Calculated properties

HISS gives Sc4CuAuZnAl (R3m) (superlattice with 1/1 periodicity) an atomic volume of 18.9 Å³ per atom.

PBEsol predicts that CdHgRu4P2 (Amm2) (superlattice with 1/1 periodicity) has an atomic volume of 15.1 Å³ per atom.

r²SCAN predicts that Hg5ZnSe2Te4 (P3m1) has an atomic volume of 32.3 Å³ per atom.

r²SCAN+SOC predicts that Hf2OsIn3 (P6_3/mmc) has an atomic volume of 19.8 Å³ per atom.

r²SCAN-L predicts that CrMoP2 (P-6m2) (4 + 4 superlattice) has an atomic volume of 13.5 Å³ per atom.

PBEsol predicts that Nb3V3Ru2 (Amm2) (superlattice with 1/1 periodicity) has an atomic volume of 14.7 Å³ per atom.

PBEsol gives Ti2Co4CuRh (P4/mmm) (2 + 2 superlattice) an atomic volume of 11.6 Å³ per atom.

SCAN+rVV10 predicts that Cu3Ni3Li2 (R-3m) (superlattice with 1/1 periodicity) has an atomic volume of 10.7 Å³ per atom.

r²SCAN predicts that germanium disulphide (I-42d) has an atomic volume of 24.1 Å³ per atom. Measurements on it find a volume of 22.88 Å³/atom (diffraction).

LDA predicts that TaS2 (R-3m) has an atomic volume of 18.5 Å³ per atom. Experimentally, TaS2 (Fmm2) has a volume of 35.06 Å³/atom (diffraction).

HSE06 gives calcium metastannate (Cmcm) an atomic volume of 12.2 Å³ per atom. In experiments on CaSnO3 (Pm-3m), the volume is 10.97 Å³/atom (diffraction).

r²SCAN predicts that magnesium zirconium trioxide (R3c) has an atomic volume of 11.5 Å³ per atom.

HSE06 gives La4Zn2Al (R-3m) an atomic volume of 29.5 Å³ per atom.

PBEsol predicts that ordered GeAs0.5P0.5 (Aem2) (superlattice with 2/2 periodicity) has an atomic volume of 18.7 Å³ per atom.

r²SCAN gives bismuth trioxide (P-3m1) an atomic volume of 15.4 Å³ per atom. When Bi2O3 (P-421c) is measured, the volume is 16.88 Å³/atom (diffraction).

LDA gives NiPtSi (P4/nmm) an atomic volume of 12.3 Å³ per atom.

MACE-MPA-0 (machine-learned potential) predicts that FeCoGaGe (P4/nmm) (superlattice with 1/1 periodicity) has an atomic volume of 11.9 Å³ per atom.

HISS predicts that HgZn2SeTe2 (C222) has an atomic volume of 25.6 Å³ per atom.

EAM (force field) predicts that Ti2Cu5Ni5 (Pmma) (2 + 2 superlattice) has an atomic volume of 12.2 Å³ per atom.

PET-MAD-S 1.6 (machine-learned potential) gives Hf4GaSn (P4/mcc) (1 + 1 superlattice) an atomic volume of 20.9 Å³ per atom.

PBEsol predicts that LiNbO3-type ZnGeO3 (R3c) has an atomic volume of 9.6 Å³ per atom.

AM05 gives B19 TiAu an atomic volume of 16.1 Å³ per atom. Experiment gives TiAu (Pm-3m) a volume of 17.23 Å³/atom (diffraction).

LDA predicts that zinc-blende cadmium(II) selenide has an atomic volume of 27.1 Å³ per atom. In experiments on CdSe (P63mc), the volume is 28.05 Å³/atom (diffraction).

PBEsol predicts that TiVB2 (P2_1/m) (superlattice with 4/4 periodicity) has an atomic volume of 9.6 Å³ per atom.

rev-vdW-DF2 gives HfZrSe2Te2 (P3m1) (superlattice with 1/1 periodicity) an atomic volume of 27.6 Å³ per atom.

LDA predicts that Ti2Co4IrPt (P4/mmm) (superlattice with 1/1 periodicity) has an atomic volume of 11.9 Å³ per atom.

PBEsol gives ordered InSe0.5S0.5 (P2/m) (superlattice with 1/1 periodicity) (remark: doubtful: it relaxed to a cell whose proportions differ from the given one's by over 8%) an atomic volume of 24.3 Å³ per atom.

PBEsol predicts that CoNiPt2 (Pmmm) (superlattice with 3/3 periodicity) has an atomic volume of 12.9 Å³ per atom.

r²SCAN predicts that titanium monosulphide (P6_3/mmc) has an atomic volume of 14.8 Å³ per atom. As measured, it has a volume of 15.18 Å³/atom (diffraction).

PET-MAD-S 1.6 (machine-learned potential) predicts that MgCdGe2P4 (R3m) (superlattice with 1/1 periodicity) has an atomic volume of 22.9 Å³ per atom.

PBEsol gives Co4Ag (R-3m) an atomic volume of 11.8 Å³ per atom.

SevenNet-l3i5 (machine-learned potential) predicts that DyCuOSe (P4/nmm) has an atomic volume of 16.6 Å³ per atom.